PBEsol run on Ni₃Cu₂Ga (Cmmm, #65), +3% [001] uniaxial strain finished: density of states within about 0.2 eV of the Fermi energy = 0.594 states/eV per atom, strain energy = 2.250 meV atom⁻¹, σ_uniaxial (tensile > 0) = 2.208 GPa
HSE06 run on MnNi5Al (P4/mmm) (remark: not the ground state; doubtful: it relaxed to a cell whose proportions differ from the given one's by over 8%) finished: theoretical E_gap = 0.0 eV
PBEsol run on HgPbSe (P3m1, #156) (remark: doubtful) finished: lattice constant a = 4.300 Å
r2SCAN run on FeRh₂Ga₃ (P4/mmm, #123) finished: density of states within about 0.2 eV of the Fermi energy = 0.295 states/eV per atom, isotropic shear modulus μ (Hill approximation) = 99.68 GPa, VRH-averaged elastic modulus E = 258.5 GPa, elastic constant C11 = 332.3 GPa, elastic constant C12 = 150.0 GPa, elastic constant C13 = 150.7 GPa
HSE06+D3 run on C₄H₈N₂O₂Se (P1̄, #2), -0.5% biaxial strain parallel to (010) (remark: doubtful) finished: CBM effective mass = 3.43 m_e
r2SCAN run on HgZn₃S₃Te (R3m, #160), +0.8% biaxial strain parallel to (0001) finished: lattice constant a = 4.013 Å, unit-cell parameter c = 40.10 Å, calculated density = 5.528 g cm⁻³, avg. NN distance rNN = 2.415 Å, shortest center-to-vertex distance in the Zn coordination polyhedron = 2.334 Å, distance from zinc to the furthest atom in its first coordination sphere = 2.642 Å
non-SCC DFTB+LJ (tight binding) run on borazine (BNH₂), at a pressure of 1 GPa (remark: doubtful) finished: CBM effective mass = 8.68 m_e
PBEsol+DMFT run on Y2Co4Si3P (P4mm) finished: largest long-lived d-shell local moment in the paramagnetic state = 0.306 μB, max. instantaneous d moment = 1.385 μB, quasiparticle mass renormalization = 1.420
HSE06 run on Ag₂Sb₂SeS₅ (Cm, #8), at a pressure of 6 GPa finished: theoretical E_gap = 0.0 eV
rigid-ion Morse (force field) run on SnGeO4 (Cmmm), +2.4% biaxial strain in the (100) plane finished: strain energy = 16.98 meV atom⁻¹, average in-plane normal stress (+ tensile, − compressive) = 10.21 GPa
rVV10 run on C₆H₈O₄ (P1, #1), +1.2% biaxial strain parallel to (010) finished: volume = 9 Å³/atom [expt.: unstrained C6H8O4 (P1): volume = 9.21 Å³/atom (293 K, diffraction)]
optB88-vdW run on SrPdCu4 (P-6m2) (remark: doubtful: it includes the strain energy of another functional's geometry) finished: formation energy = -0.2 eV/atom
LDA run on Pb3Cd2S5 (I4/mmm), +1.5% biaxial strain in the (100) plane (remark: doubtful: the gap is so narrow that the bands may be inverted) finished: hole effective mass mh* harmonically averaged over directions = 0.238 m_e
PBEsol run on GeC₂N₄ (Pn3̄m, #224) finished: volume = 23 Å³/atom
HSE06 run on BaLa₂Nb₂O₉ (I4/mmm, #139) finished: volume = 14 Å³/atom
PET-OMat-S (machine-learned potential) run on RuCo₂Ni (Cm, #8) finished: formation energy = 0.1 eV/atom
HSE06 run on Ca3Cr2O7 (I4/mmm) (remark: not the ground state; doubtful) finished: theoretical E_gap = 0.2 eV
N12 run on Ge₃STe₂ (Cm, #8) finished: volume = 25 Å³/atom
r2SCAN run on Sc₂OsPd (P4/mmm, #123), in the unit cell of Sc₂OsNi finished: avg. NN distance rNN = 2.737 Å, mean distance between the palladium site and the 14 closest atoms = 2.955 Å
SevenNet-l3i5+D3(BJ) (machine-learned potential) run on C₄H₁₆Cl₄FeN₂ (P2₁/c, #14), at a pressure of 1.5 GPa finished: lowest zone-centre optic mode frequency (negative when imaginary) = 44.68 cm⁻¹
r2SCAN run on Co6LiZnGa4 (I4/mmm), +1% biaxial strain in the (100) plane, other dimensions held finished: theoretical E_gap = 0.0 eV
HSE06+D3(BJ) run on Ti₃PtS₈ (R3̄m, #166), at a pressure of 3 GPa finished: theoretical E_gap = 0.6 eV
r2SCAN run on ScAuPd₄ (F4̄3m, #216), in the unit cell of ErAuPd₄ finished: bulk modulus B = 127 GPa
r2SCAN run on Al₄B₂N₂As₃P (P1, #1), at a pressure of 15 GPa finished: theoretical E_gap = 0.2 eV
r2SCAN run on NbPt₅Pd₂ (I4/mmm, #139) finished: formation energy = -0.4 eV/atom
PBEsol run on Ac₂HfN₂O₂ (I4/mmm, #139) finished: Debye temperature derived from elastic moduli = 373.3 K
PET-OMAD-S (machine-learned potential) run on K2Au (P6/mmm) finished: lowest zone-centre optic mode frequency (negative when imaginary) = 57.27 cm⁻¹
HSE06+D3(BJ) run on Ga₂SSeTe (Pm, #6) (remark: doubtful) finished: hole effective mass mh* harmonically averaged over directions = 0.445 m_e
OFR2 run on Al₂PAs (Pmn2₁, #31) finished: theoretical minimum direct band gap = 1.766 eV
r2SCAN run on MgAu₂SiSe₄ (I4̄2m, #121) (remark: without LO-TO splitting) finished: highest phonon wavenumber at q = 0 (without LO–TO splitting) = 391 cm⁻¹
LAK run on Pb₂SnSe₃ (P3̄m1, #164) finished: volume = 31 Å³/atom
Tersoff (force field) run on 87R-SiC, +0.75% [11̄00] uniaxial strain finished: volume = 10 Å³/atom [expt.: unstrained SiC (R3m): volume = 10.35 Å³/atom (diffraction)]